Calculated properties

rhombohedral WV [R-3m, No. 166]; DFT-PBEsol (remark: doubtful); mean density of states in a window of roughly ±0.4 eV centred on E_F: 0.834 states/eV per atom
TlInAsBr [Fmmm], +2% biaxial strain in the (100) plane; DFT-PBE; density of states at the Fermi energy: 0.160 states/eV per atom; direction-averaged in-plane stress σ_ip (positive for tension): 0.579 GPa
ScInAl2N4 [I-4]; DFT (LDA) (remark: doubtful); directionally averaged hole effective mass (harmonic mean): 1.991 m0
cubic MoHf3C4 [Pm-3m, No. 221]; MACE-MPA-0 (machine-learned potential) (remark: without LO-TO splitting); highest Γ-point phonon frequency: 599 cm-1
monoclinic ordered Hf0.75Zr0.25N [C2/c, No. 15]; DFT-PBEsol; mean density of states in a window of roughly ±0.4 eV centred on E_F: 0.285 states/eV per atom; total energy with respect to the C2/m configuration with 42% unlike-atom pairs: -0.153 meV atom⁻¹
orthorhombic HfSnSi2O8 [Imm2, No. 44]; DFT-PBEsol; formation enthalpy: -2.5 eV atom⁻¹
CuAlTi2O6 [R3]; HSEsol; computed minimum vertical band gap: 2.255 eV
cubic ZnTe, -1.5% biaxial strain in the (001) plane; HSE06@PBE; computed minimum vertical band gap: 1.938 eV; vs experimental value: unstrained ZnTe (F-43m): band gap = 2.26 eV (bulk)
trigonal NiCoRuSi6 [P3m1, No. 156], +4.5% shear strain between [0001] and [1-100]; revPBE; computed energy band gap: 0.0 eV
HgSbSeS2, atomically thin sheet, +3.2% biaxial strain in its plane; PBE+D3(BJ); EA: 4.8 eV
L12 ZnPt3 [Pm-3m, No. 221]; rev-vdW-DF2; formation enthalpy: -0.3 eV atom⁻¹
Na3LiNb4O12 [C2]; DFT-PBEsol; average volume per atom: 13 Å3/atom
ScInO3 [R3c], +2% biaxial strain in the (0001) plane, other dimensions held; DFT-PBEsol; ⟨d_NN⟩: 2.103 Å; shortest bond length from O to its first coordination sphere: 2.089 Å; longest O bond length in the first coordination shell: 2.296 Å
orthorhombic NbLa3O7 [Cmcm, No. 63]; DFT-r2SCAN; lattice parameter along the a axis: 11.18 Å; cell parameter along the b axis: 7.556 Å; unit-cell edge length c: 7.777 Å; ρ: 6.283 g/cc; ⟨d_NN⟩: 2.159 Å; shortest bond length from Nb to its first coordination sphere: 1.992 Å; vs experimental value: a = 11.176, b = 7.639, c = 7.761 Å (polycrystal, X-ray diffraction, on the paper's own axes)
tetragonal AlCo2Ir [P4/mmm, No. 123]; DFT-PBEsol; lattice parameter along the a axis: 2.632 Å; ρ: 11.85 g/cc; ⟨d_NN⟩: 2.513 Å
Co2Pd [P-3m1], -1.5% biaxial strain in the (0001) plane; DFT (LDA); net magnetization: 1.2 Bohr magnetons per atom
L12 Pt3Sn [Pm-3m]; DFT-PBEsol; average volume per atom: 16 Å3/atom; vs experimental value: volume = 16.00 Å³/atom (diffraction)
trigonal Sb2STe2 [P3m1, No. 156], -2.4% biaxial strain in the (0001) plane; PBE+D3(BJ); strain energy: 8.951 meV atom⁻¹; direction-averaged in-plane stress σ_ip (positive for tension): -2.086 GPa
diamond cubic Sn; DFT-PBEsol; average volume per atom: 35 Å3/atom; vs experimental value: volume = 34.19 Å³/atom (diffraction)
cubic Se [Pm-3m, No. 221], started as Pm-3m; HSEsol; computed energy band gap: 0.0 eV; vs experimental value: Se (gray, helical chains, P3121): band gap = 1.84 eV
trigonal ordered In0.75Ga0.25Se0.75S0.25 [P3m1, No. 156], +1.5% biaxial strain in the (0001) plane; PBE+D3(BJ); average volume per atom: 28 Å3/atom
hexagonal VMoP2Cl2 [P-6m2, No. 187]; LAK (remark: doubtful: it includes the strain energy of another functional's geometry); formation enthalpy: -0.1 eV atom⁻¹
tetragonal SbMnO3 [I4mm, No. 107]; r2SCAN+rVV10; net magnetization: 0.0 Bohr magnetons per atom
cubic Fe2Y [Fd-3m, No. 227], on the lattice of ZrFe2; DFT-PBEsol; net magnetization: 0.9 Bohr magnetons per atom; vs experimental value: unstrained Fe2Y (Fd-3m): net moment = 0.967 μB/atom (at 4.2 K)
SrBeS4 [P21/c]; DFT-PBE; ρ: 2.669 g/cc; ⟨d_NN⟩: 2.284 Å; lattice parameter along the a axis: 9.159 Å; cell parameter along the b axis: 5.589 Å; unit-cell edge length c: 5.582 Å; cell angle beta (conventional cell): 101.7 °
WMoS2Se2 [P-6m2], +1.5% uniaxial strain along [1-100], other dimensions held; PBE+D3(BJ); lowest optical phonon frequency at Γ (imaginary shown as negative): 28.10 cm-1
W4S7Te [Cm], -0.8% uniaxial strain along [100]; PBE+D3(BJ); lattice parameter along the a axis: 10.97 Å; cell parameter along the b axis: 6.393 Å; unit-cell edge length c: 6.545 Å; ρ: 8.191 g/cc; ⟨d_NN⟩: 2.429 Å; shortest bond length from Te to its first coordination sphere: 2.704 Å
orthorhombic Pt2CoMnO6 [Cmmm, No. 65]; PBE+U; average volume per atom: 12 Å3/atom
tetragonal Al5Ni3 [P4/mmm, No. 123], -2% biaxial strain in the (001) plane; DFT-PBEsol; average volume per atom: 13 Å3/atom
Li2ZrF6 [P-31m], +1% biaxial strain in the (0001) plane; CHGNet 0.3.0 (machine-learned potential); average volume per atom: 12 Å3/atom; vs experimental value: unstrained Li2ZrF6 (P-31m): volume = 11.09 Å³/atom (diffraction)
B2 RuHf [Pm-3m, No. 221]; revPBE; mean density of states in a window of roughly ±0.2 eV centred on E_F: 0.213 states/eV per atom
TiTaCSi [P4/mmm]; MACE-MPA-0 (machine-learned potential); lowest optical phonon frequency at Γ (imaginary shown as negative): -158.5 cm-1